First-principles data

When lithium aluminum disulfide [P3m1] (-1.5% equibiaxial strain in (0001)) is calculated with WC, the mean atomic volume is 19.3 A^3/atom.
We ran DFT-LDA on Cu7Mo3Ti3 [R3m] and found that its mean atomic volume is 12.8 A^3/atom.
When Al2NiLa [Cmmm] is calculated with SevenNet-l3i5 (machine-learned potential), the mean atomic volume is 20.3 A^3/atom.
When ordered InP0.5As0.5 [Pmn21] (-0.5% axial strain in the [100] direction) is calculated with GGA-PBE, the mean atomic volume is 27.8 A^3/atom.
We ran PET-MAD-S 1.6 (machine-learned potential) on Pb2Hf3Ca3C2 [P-4m2] and found that its mean atomic volume is 21.1 A^3/atom.
We ran GGA-PBEsol on η′-Sn5Cu6 (+1% equibiaxial strain in (001)) and found that its mean atomic volume is 17.6 A^3/atom. Experiment gives unstrained Sn5Cu6 (C2/c) a volume of 17.78 Å³/atom (diffraction).
When PbZrS [P4/nmm] (-1.5% equibiaxial strain in (001)) is calculated with PET-OMAD-S (machine-learned potential), the mean atomic volume is 20.9 A^3/atom.
When 4H-carborundum (under 12 GPa pressure, initially P63mc polymorph no. 1) is calculated with non-SCC DFTB (tight binding), the mean atomic volume is 10.0 A^3/atom. Experimentally, SiC (R3m) at ambient pressure has a volume of 10.34 Å³/atom (diffraction).
We ran GGA-PBEsol on InCuPd [P3m1] and found that its mean atomic volume is 15.5 A^3/atom.
When PdPtIr2Si4 [Pm] is calculated with DFT-LDA, the mean atomic volume is 14.2 A^3/atom.
We ran GFN1-xTB (tight binding) on Ga2InP3 [I-4m2] (+1.5% equibiaxial strain in (110)) and found that its mean atomic volume is 23.8 A^3/atom.
We ran MACE-MPA-0 (machine-learned potential) on HfSiC2 [P63mc] (remark: doubtful: it relaxed to a cell whose proportions differ from the given one's by over 8%) and found that its mean atomic volume is 13.0 A^3/atom.
When strontium titanium trioxide [Amm2] (-1% equibiaxial strain in (010)) is calculated with GGA-PBEsol (remark: doubtful), the mean atomic volume is 11.7 A^3/atom. Experimentally, unstrained SrTiO3 (Pm-3m) has a volume of 11.91 Å³/atom (diffraction).
When ε-tantalum(III) nitride [P-62m] is calculated with vdW-DF-cx, the mean atomic volume is 11.3 A^3/atom. When it is measured, the volume is 11.34 Å³/atom (diffraction).
When bismuth vanadium tetraoxide [Cmmm] is calculated with GGA-PBEsol, the mean atomic volume is 12.7 A^3/atom. When BiVO4 (Pbcn) is measured, the volume is 13.51 Å³/atom (diffraction).
When InTaO4 [Cmmm] is calculated with MACE-MPA-0 (machine-learned potential), the mean atomic volume is 12.9 A^3/atom. In experiments on InTaO4 (P2/c), the volume is 11.98 Å³/atom (diffraction).
When CoIrSi4 [R-3m] is calculated with GGA-PBEsol, the mean atomic volume is 13.8 A^3/atom.
When SnSrBr4 [P4/nmm] is calculated with r2SCAN+rVV10, the mean atomic volume is 31.1 A^3/atom.
When SnGeSi2O8 [C2] is calculated with MACE-MPA-0 (machine-learned potential), the mean atomic volume is 16.8 A^3/atom.
When GaIn7AsSb7 [Cm] is calculated with r²SCAN, the mean atomic volume is 33.5 A^3/atom.
When Al5B2P7 [Imm2] (+3% equibiaxial strain in (001)) is calculated with GGA-PBEsol, the mean atomic volume is 18.2 A^3/atom.
When WSeTe [P63mc] is calculated with optB88-vdW, the mean atomic volume is 24.2 A^3/atom.
We ran PET-OMAD-S (machine-learned potential) on CdHgZn3Te5 [Cc] and found that its mean atomic volume is 30.4 A^3/atom.
We ran r²SCAN on Sn2LaKO6 [P4/mmm] and found that its mean atomic volume is 13.4 A^3/atom.
When Cu2NI [I-4m2] (at 4 GPa) is calculated with DFT-LDA, the mean atomic volume is 18.0 A^3/atom.
We ran MACE-MPA-0 (machine-learned potential) on Be2MnCo [Fm-3m] and found that its mean atomic volume is 9.4 A^3/atom.
We ran DFT-LDA on ordered GaP0.75As0.25 [Amm2] (+0.75% axial strain in the [100] direction) and found that its mean atomic volume is 20.3 A^3/atom.
We ran PBE+D4 on ordered Mg0.75Zn0.25O [Pm-3m] and found that its mean atomic volume is 9.5 A^3/atom.
We ran PET-MAD-S 1.6 (machine-learned potential) on Al9ScLu2 [P-3m1] and found that its mean atomic volume is 18.0 A^3/atom.
We ran PBE+D3(BJ) on NbTi2MoS8 [P-6m2] and found that its mean atomic volume is 18.0 A^3/atom.
We ran GGA-PBE on Ni6Si2Ge [P-6] (at 20 GPa) and found that its mean atomic volume is 10.5 A^3/atom.
We ran PBE+D3(BJ) on InAlSe3 [P63/mmc] and found that its mean atomic volume is 24.3 A^3/atom.